First-principles data

Q: What does r2SCAN give for Ni3C [R-3c]?
A: The volume is 9.6 Å³/atom.

In the lab, unstrained La2O3 (Ia-3) shows a volume of 18.62 Å³/atom (diffraction).
Task: estimate the PET-OMat-S (machine-learned potential) result for A-La$_2$O$_3$ ((11$\bar{2}$0)-plane biaxial strain: +2%).
Answer: volume 16.9 Å³/atom

Task: estimate the PBEsol result for CdHg$_3$S$_4$ [R3m, #160] (+2.4% [1$\bar{1}$00] uniaxial strain).
Answer: volume 25.5 Å³/atom

Task: estimate the HSE06 result for NaLiGeTeO$_6$ [R3, #146] ((0001)-plane biaxial strain: +1%).
Answer: volume 12.0 Å³/atom

Task: estimate the PBEsol result for Sr$_4$SO$_3$ [P$\bar{4}$3m, #215].
Answer: volume 24.3 Å³/atom

Q: What does SevenNet-0 (machine-learned potential) give for SrCa$_3$Co$_2$Ag$_2$N$_2$ [Fmmm, #69]?
A: The volume is 19.6 Å³/atom.

Q: What does r2SCAN give for IrCuNi$_2$Al$_4$ [R$\bar{3}$m, #166]?
A: The volume is 12.5 Å³/atom.

Task: estimate the r2SCAN result for CuTaVO$_6$ [P$\bar{1}$, #2] (P$\bar{1}$ ordering, 67% unlike pairs) (remark: not the ground state).
Answer: volume 11.6 Å³/atom

Task: estimate the PBEsol result for Hf$_2$ZrNi$_4$Sb$_4$ [I$\bar{4}$2m, #121].
Answer: volume 19.5 Å³/atom

In the lab, BiO2 (P21/m) shows a volume of 23.80 Å³/atom (298 K, diffraction).
Q: What does MACE-MPA-0 (machine-learned potential) give for BiO$_2$ [P4$_2$/mnm, #136] (relaxed from Imma)?
A: The volume is 15.9 Å³/atom.

In experiments on unstrained Cs2UO2Cl4 (C2/m), the volume is 29.24 Å³/atom (diffraction).
Q: What does PBEsol give for Cs$_2$UO$_2$Cl$_4$ [C2/m, #12] ((001)-plane biaxial strain: +2.25%)?
A: The volume is 29.3 Å³/atom.

Experimentally, C24H20O4 (P21/c) at ambient pressure has a volume of 9.59 Å³/atom (270 K, diffraction).
Q: What does r2SCAN+D3(BJ) give for C$_{24}$H$_{20}$O$_4$ [P2$_1$/c, #14] (P = 4 GPa)?
A: The volume is 7.6 Å³/atom.

Q: What does PBEsol give for Al$_2$PAs [P3m1, #156]?
A: The volume is 21.7 Å³/atom.

Experimentally, unstrained Ag (P63/mmc) has a volume of 18.04 Å³/atom (diffraction).
Task: estimate the SCC-DFTB (tight binding) result for 4H hexagonal Ag (-3% [0001] uniaxial strain).
Answer: volume 19.2 Å³/atom

Task: estimate the r2SCAN result for IrTi7 [Fm-3m].
Answer: volume 16.5 Å³/atom

Q: What does r2SCAN+D3(BJ) give for GaBN$_2$ [P$\bar{6}$m2, #187] (P = 4 GPa)?
A: The volume is 11.4 Å³/atom.

Q: What does PET-OMat-S (machine-learned potential) give for Cu$_2$SnTe$_3$ [Imm2, #44]?
A: The volume is 29.4 Å³/atom.

Task: estimate the optB86b-vdW result for Sc$_2$AsSe [Pmmn, #59].
Answer: volume 20.3 Å³/atom

Q: What does HSE06 give for BeCd$_2$SSe$_2$ [Cm, #8]?
A: The volume is 23.3 Å³/atom.

Q: What does LDA give for MnCoGe [I4mm, #107]?
A: The volume is 11.2 Å³/atom.

Q: What does mBEEF give for Mn$_2$Ge [P6$_3$/mmc, #194] (-3% [0001] uniaxial strain) (remark: doubtful)?
A: The volume is 13.1 Å³/atom.

Q: What does r2SCAN give for Sc2Zr2O7 [Fd-3m]?
A: The volume is 12.1 Å³/atom.

Task: estimate the PBEsol result for Zr$_{12}$Cu$_3$Ni [I4/mmm, #139].
Answer: volume 19.4 Å³/atom

Q: What does MACE-MPA-0+D3(BJ) (machine-learned potential) give for AgAlSeSO8 [Cm]?
A: The volume is 12.9 Å³/atom.